Q: What does PBEsol give for Sr₃CaPb₂Ti₂O₁₂ in #81?
A: The CBM effective mass is 0.40 m_0.

Q: What does PBE give for Ptᵢ (q = 0) in Pt₅CdAs in #123 (28-atom cell, from the pure elements)?
A: The E_form is 1.9 eV.

Q: What does PBEsol give for Vac(C) (q = 0) in 211 MAX phase Zr₂AlC (32-atom cell)?
A: The average outward movement of the atoms coordinating the defect site is 0.062 Å and the maximum host-atom displacement Δr_max is 0.063 Å.

Task: estimate the RPBE result for the (11-20) surface of MgZnSSe in P3m1 (6.1 Å film).
Answer: calculated band gap 2.8 eV

Task: estimate the PET-MAD-S 1.6 (machine-learned potential) result for PdAuPb₈ in #21.
Answer: shear modulus (VRH average) 10.01 GPa, Hill-averaged Young's modulus 27.79 GPa, frequency of the highest optical mode at Γ in the computed cell 122.0 cm-1, VRH Poisson's ratio 0.388, speed of sound (longitudinal, polycrystalline) 2.202 km/s and transverse acoustic velocity vT in polycrystalline form 0.942 km/s

Q: What does HSE06@PBE give for Cs₂LiIrC₆N₆ in #225?
A: The calculated maximum bandgap in the neighbourhood of the Fermi energy is 6.626 eV and the calculated HOMO-LUMO energy gap ΔEHL is 6.626 eV.

Task: estimate the PBE+D3(BJ) result for MoPI in #186.
Answer: minimum optical phonon frequency ω_min at the Γ point (imaginary modes negative) 44.20 cm-1

Task: estimate the PBEsol result for SnSi₄Ge₅ in #8.
Answer: lattice parameter along the a axis 6.928 Å, unit-cell parameter b 20.02 Å and unit cell dimension c 3.996 Å

Q: What does PBE give for a (0001) surface slab of Sb (about 15 Å thick, with As for the outermost Sb)?
A: The calculated band gap is 0.0 eV.

Task: estimate the SevenNet-l3i5 (machine-learned potential) result for a (11-20) slab of Ag₂GaAlO₄ in #164 (7.4 Å film).
Answer: surface energy σ 0.9 J/m^2

Task: estimate the PBE result for a (001) slab of theta-Al₂O₃ (22.0 Å film).
Answer: surface energy σ 1.4 J/m^2
When Al2O3 (phase not stated) is measured, the mean surface energy is 0.905 J/m² (face).

Task: estimate the LDA result for Hf₂S₂SeTe in #6 (remark: doubtful).
Answer: electronic DOS in a window of about ±0.2 eV centered on the Fermi energy 0.121 states/eV per atom

Q: What does LDA give for an atomically thin sheet of BN in #187 (1 layer)?
A: The CBM depth below vacuum is 1.5 eV.
In the lab, BN (cubic, F-43m) shows an electron affinity of -0.3 eV.

Q: What does r²SCAN give for Pb(Al) (next to 9 Al and 5 Ru) in Ru₂Al₃ in #139 (1 in 15)?
A: The electronic DOS in a window of about ±0.4 eV centered on the Fermi energy is 0.268 states/eV per atom.

Q: What does MACE-MPA-0 (machine-learned potential) give for Fe2Co3ZnO8 in Imm2?
A: The transverse acoustic velocity vT in polycrystalline form is 3.331 km/s and the Debye temperature from elastic constants is 502.3 K.

Task: estimate the PBEsol result for Sn(S) (q = 0) in SnGeSSe in #160 (28-atom cell).
Answer: average outward movement of the atoms coordinating the defect site 0.056 Å and maximum host-atom displacement Δr_max 0.130 Å

Q: What does PBE+U give for Cl(S) (next to 3 Ti) in Na₂CuTiS₄ in #187 (25% Cl)?
A: The electronic DOS in a window of about ±0.4 eV centered on the Fermi energy is 0.360 states/eV per atom.

Task: estimate the PBEsol result for Al3In in I4/mmm.
Answer: lattice parameter along the a axis 4.115 Å and unit cell dimension c 8.818 Å

Task: estimate the rev-vdW-DF2 result for S(I) in BiSeI in #62 (1 in 8).
Answer: total spin magnetic moment of the cell 0.997 Bohr magnetons and largest atomic spin magnetic moment 0.320 Bohr magnetons

Task: estimate the PBE result for a (110) slab of cubic ScN (16.0 Å film).
Answer: surface energy σ 2.6 J/m^2

Q: What does PBE give for SrHg in #221?
A: The mean atomic volume is 32 A^3/atom.
In experiments on it, the volume is 30.16 Å³/atom (diffraction).

Q: What does PW91 give for the (001) surface of rock-salt SiC in Fm-3m (16.2 Å film)?
A: The electronic DOS in a window of about ±0.2 eV centered on the Fermi energy is 0.218 states/eV per atom.

Task: estimate the PBE result for a (10-10) slab of Ta₂ZrN₃ in #189 (4.6 Å film).
Answer: electronic DOS in a window of about ±0.2 eV centered on the Fermi energy 0.559 states/eV per atom

Task: estimate the PBE result for YAlO₃ in #167.
Answer: lattice parameter along the a axis 5.305 Å, unit cell dimension c 12.75 Å, mass density 5.254 g/cm^3, mean nearest-neighbour distance 1.975 Å and average distance between Y and its 3 nearest neighbours 2.246 Å
Experiment gives YAlO3 (perovskite, Pnma) a density of 5.37 g/cm³ (single crystal).